First-principles data

Formula & Symmetry & observed & Method & Remark & Theoretical band gap [eV] \\
\hline
Li$_9$Mn$_{10}$O$_{20}$ & No. 2 & - & r2SCAN+U & - & 1.34 \\
colquiriite-type LiCaVF6 & P-31c & - & HSE & - & 3.74 \\
Cu$_2$CdSiTe$_2$Se$_2$ & No. 5 & - & r²SCAN & - & 0.70 \\
gamma-In$_2$Se$_3$ & No. 169 & band gap 1.81 eV (γ) & HSE & - & 1.95 \\
zircon ErVO$_4$ & - & - & r²SCAN & 4f levels left out & 3.33 \\
Cd$_3$BeS$_4$ & No. 121 & - & HSE & - & 2.71 \\
Cd$_3$BeTe$_4$ & No. 121 & - & GW (G₀W₀@HSE06) & - & 2.50 \\
K$_2$Ga$_2$Sb$_2$O$_7$ & No. 164 & - & HSE & - & 4.42 \\
Ca$_5$VO$_6$ & No. 12 & - & HSE & - & 3.34 \\
Hf$_2$N$_2$S & No. 164 & - & HSE & - & 1.76 \\
GaAlSb2 & R3m & - & G0W0 with spin-orbit coupling & - & 0.98 \\
Rb2CoF4 & I4/mmm & - & r²SCAN & - & 1.83 \\
BaGa2Te4 & P4/nbm & - & HSE & - & 1.15 \\
KGeH$_2$ & No. 1 & - & HSE & - & 2.57 \\
CrTeCl & No. 59 & - & HSE & - & 0.00 \\
Li$_4$Ni$_3$Ti$_3$Nb$_2$O$_{16}$ & No. 1 & - & r2SCAN+U & - & 2.64 \\
NaCu$_2$TaS$_4$ & No. 40 & - & r2SCANh & - & 2.89 \\
SbSBr & No. 62 & band gap 2.2 eV & HSE & - & 2.39 \\
MgCN2 & R-3m & - & HSE & - & 5.08 \\
Sr2Cu(OH)6 & P21/c & - & HSE & - & 4.39 \\
α-GeTe & No. 160 & optical gap 0.8 eV (crystalline, approximate absorption edge, probably Burstein-shifted above the true gap) & HSE & - & 0.72 \\
Mg2Cd3TeS4 & Cmc21 & - & HSE & - & 2.51 \\
Ta$_4$NbGeB$_2$ & No. 140 & - & r²SCAN & - & 0.00 \\
Cu$_3$PS$_4$ & No. 121 & - & HSE & - & 2.40 \\